When LaKSiS₄ (P2₁/m) (-1.2% isotropic strain within the (001) plane) is calculated with PET-OMat-S (machine-learned potential), the E_strained − E_unstrained is 1.417 meV atom⁻¹ and the avg. in-plane stress (+ = tension) is -0.716 GPa.
When Ruddlesden–Popper Nb₂SrLi₂O₇ (I4/mmm) (+1.5% [001] uniaxial strain, lateral dimensions fixed) is calculated with HSE06@PBE, the calculated Eg is 3.48 eV.
We ran GGA-PBE on a two-dimensional crystal of WTaTe₄ (in-plane strain: -1.5%, biaxial) and found that its average DOS within approximately ±0.2 eV of the Fermi level is 0.654 states/eV per atom, its E_strained − E_unstrained is 4.637 meV atom⁻¹ and its average in-plane stress (tensile positive) is -1.352 N/m.
When MnNi2Sn3O9 (C2/c) is calculated with PBE+U, the total magnetic moment per atom is 0.00 Bohr magnetons per atom.
When Nb7MoN8 (Pmm2) (-1.6% biaxial strain in the (010) plane) is calculated with PET-OMat-S (machine-learned potential), the volume per atom is 10.6 Å³/atom.
We ran CHGNet 0.3.0 (machine-learned potential) on PdTe₂ (P3̄m1) (+3.6% isotropic strain within the (0001) plane) and found that its volume per atom is 26.1 Å³/atom. Measurements on unstrained PdTe2 (P-3m1) find a volume of 23.90 Å³/atom (113 K, diffraction).
We ran PET-OMat-S (machine-learned potential) on TaGeSi (P3212) and found that its volume per atom is 15.6 Å³/atom.
When TiN (Fm-3m) (on the lattice of ScN) is calculated with rSCAN, the calculated Eg is 0.00 eV. As measured, unstrained TiN (phase not stated) has a band gap of 0 eV (metallic, no gap).
We ran DFT-LDA on Hf4CN3 (Cmmm) and found that its formation energy is -1.96 eV atom⁻¹.
We ran GGA-PBE on ordered Hf₀.₅Zr₀.₅S₂ (Cmmm) (pressurized to 4 GPa) and found that its calculated minimum direct energy gap is 0.252 eV.
We ran GFN1-xTB (tight binding) on Al₂GaPAs₂ (P3m1) (+1.5% [0001] uniaxial strain, lateral dimensions fixed) and found that its E_strained − E_unstrained is 1.876 meV atom⁻¹ and its uniaxial stress (tension positive) is 1.791 GPa.
When Ni₂Pt₂GeSi₃ (Pm) (ε_[100] = -0.75%, uniaxial) is calculated with GGA-PBE, the longest Ni–X distance (X = first-shell neighbor) is 2.928 Å and the mean ε_trans is 0.250 %.
When Zn₆SeS₂Te₃ (P31m) (-0.8% isotropic strain within the (0001) plane) is calculated with PET-OMat-S (machine-learned potential), the softest optical mode frequency at q = 0 (negative if unstable) is 45.59 cm^-1.
When Ta₅HfC₆ (P3̄m1) is calculated with revTPSS, the volume per atom is 11.2 Å³/atom.
We ran HSE06@PBE on ordered Ga₀.₆₂₅Al₀.₃₇₅Se (P3m1) and found that its calculated Eg is 1.60 eV.
We ran vdW-DF-cx on FeNi (Pm-3m) and found that its average DOS within approximately ±0.2 eV of the Fermi level is 1.607 states/eV per atom, its average vF is 2.615 10⁵ m/s, its degree of spin polarisation around EF is -79.12 % and its largest on-site spin moment is 2.789 μB. In experiments on FeNi (alloy, Fm-3m), the ordered moment is 2.6 μB (for Fe, neutron diffuse scattering).